Ca3Si2O7 in P21/c
functional: r2SCAN meta-GGA
atomic volume: 13.4 Å^3/atom
measured: volume 13.35 Å³/atom (diffraction)